DFT results

| formula | symmetry | system | theory | remark | result | measured |
|---|---|---|---|---|---|---|
| Nb1 O8 Ti3 | C222 | shear strain of +3% between the [100] and [010] directions | DFT (PBE) | - | mean distance to the closest neighbouring atom 1.965 Å; shortest center-to-vertex distance in the Ti coordination polyhedron 1.940 Å; maximum first-shell bond length around titanium 2.019 Å | - |
| Ag2 Ba1 Se4 Ti1 | I222 | (001) plane strained biaxially by +2%, remaining dimensions unchanged | DFT (PBE) | - | calculated direct gap Eg,dir 0.188 eV | - |
| lutetium (Lu) | P6_3/mmc | - | PET-OMAD-S (machine-learned potential) | - | V/N 27.0 Å³ per atom | volume = 29.69 Å³/atom (diffraction) |
| tin(II) bromide (SnBr2) | P4_2/mnm | - | AM05 | - | calculated VBM–CBM gap 1.60 eV | SnBr2 (Pnma): band gap = 3.4 eV |
| HfN | P63mc | at 5 GPa | DFT (r2SCAN) | doubtful: it includes the strain energy of another functional's geometry | enthalpy relative to the P63/mmc phase 552.3 meV atom⁻¹ | - |
| Mo1 S1 Se1 | P-6m2 | under uniaxial strain of -0.5% in the [0001] direction | GFN1-xTB (tight binding) | doubtful: it relaxed to a cell whose proportions differ from the given one's by over 8% | lowest zone-centre optic mode frequency (negative when imaginary) 20.14 cm-1 | - |
| cubic SrTiO3 | Pm-3m | +2.4% biaxial strain in the (110) plane | PET-OMAD-S (machine-learned potential) | - | energy relative to the unstrained structure 14.46 meV atom⁻¹; average of the two in-plane principal stresses (tension taken as positive) 7.907 GPa | - |
| LiAlNb2O6 | Pmm2 | at 2 GPa | MACE-MPA-0 (machine-learned potential) | - | V/N 11.9 Å³ per atom | - |
| niobium disulfide (NbS2) | - | isolated sheet, lattice parameters set to NbSe2 values | DFT (PBEsol) | - | mean distance to the closest neighbouring atom 2.491 Å; distance between the outermost atomic planes 3.035 Å; mean bond length between the S site and its 3 nearest neighbours 2.491 Å | - |
| wurtzite cadmium sulphide | - | - | PBE+D3(BJ) | - | V/N 25.2 Å³ per atom | volume = 25.12 Å³/atom (diffraction) |
| As1 Mg10 Tl1 | Amm2 | - | SevenNet-l3i5 (machine-learned potential) | doubtful: it relaxed to a cell whose proportions differ from the given one's by over 8% | ΔHf -0.04 eV atom⁻¹ | - |
| AuInI4 | C2/m | at 3 GPa | HSE06+D3(BJ) | - | calculated direct gap Eg,dir 0.898 eV | - |
| Ba1 Fe2 O8 P2 | P-1 | - | DFT (r2SCAN) | - | magnetization M 0.00 μB/atom | - |
| Cl6 In1 Li1 Rb2 | P4/mmm | - | PET-OMat-S (machine-learned potential) | - | V/N 29.1 Å³ per atom | - |
| Se1 Te1 Ti1 | P-3m1 | - | DFT (LDA) | - | DOS near EF (about ±0.2 eV) 0.553 states/eV per atom | - |
| N6 Ta5 | P6_3/mcm | under uniaxial strain of +1% in the [11-20] direction | DFT (PBE) | doubtful | DOS near EF (about ±0.4 eV) 0.281 states/eV per atom | - |
| NaSnN | P63mc | - | DFT (LDA) | - | V/N 16.9 Å³ per atom | volume = 17.44 Å³/atom (220 K, diffraction) |
| S1 Se1 Zn2 | P3m1 | - | DFT (LDA) | - | reciprocal of the direction-averaged inverse hole effective mass 0.314 m_e | - |
| LiIn2Sn | Fm-3m | - | rev-vdW-DF2 | doubtful: the cell is unstable against strain in DFT | elastic modulus C11 24.31 GPa; elastic modulus C12 41.20 GPa; elastic modulus C44 1.89 GPa | - |
| sellaite (magnesium fluoride) | - | under biaxial strain of -0.8% in the (001) plane | DFT (PBE) | - | V/N 11.2 Å³ per atom | unstrained MgF2 (P42/mnm): volume = 10.88 Å³/atom (diffraction) |
| SnCd3Se2Te2 | C2/m | +2% biaxial strain in the (001) plane, other dimensions held | DFT (PBEsol) | - | DOS near EF (about ±0.2 eV) 0.129 states/eV per atom; average of the two in-plane principal stresses (tension taken as positive) 2.341 GPa | - |
| silica (SiO2) | Ama2 | under biaxial strain of +1% in the (100) plane | Vashishta (force field) | - | energy relative to the unstrained structure 0.562 meV atom⁻¹; average of the two in-plane principal stresses (tension taken as positive) 0.612 GPa | - |
| tantala (Ta2O5) | I4/mmm | - | DFT (PBEsol) | - | compression modulus 158 GPa | - |
| Co1 Fe1 Mn1 Ni1 | P4mm | - | DFT (PBEsol) | doubtful | c-axis length 6.996 Å | - |